crystal  symmetry  functional  atomic volume [Å³ per atom]  lab value
BiHf  P213  r2SCAN  23.9  -
BiAg6Li11NaSb5  P-4m2  r2SCAN  18.6  -
Sn4CdTe5  P3m1  r²SCAN+rVV10  33.0  -
Hf2YYbSi8C3N11  P1  r2SCAN  11.2  -
PtRaH3  C2/c  r²SCAN+rVV10  15.8  -
RhH3  P-3m1  r²SCAN+rVV10  7.0  -
Fe3Mg2Si3N8  C2  r2SCAN  10.7  -
Ni3As  I4/mmm  PBEsol  11.1  -
Re3CN  P-3m1  r2SCAN  11.2  -
GeNbCl5F3  P-1  r²SCAN+rVV10  24.0  -
Mg2SeS  Pna21  r2SCAN  24.4  -
B1 thorium monoselenide  -  r2SCAN  26.2  volume 25.19 Å³/atom (diffraction)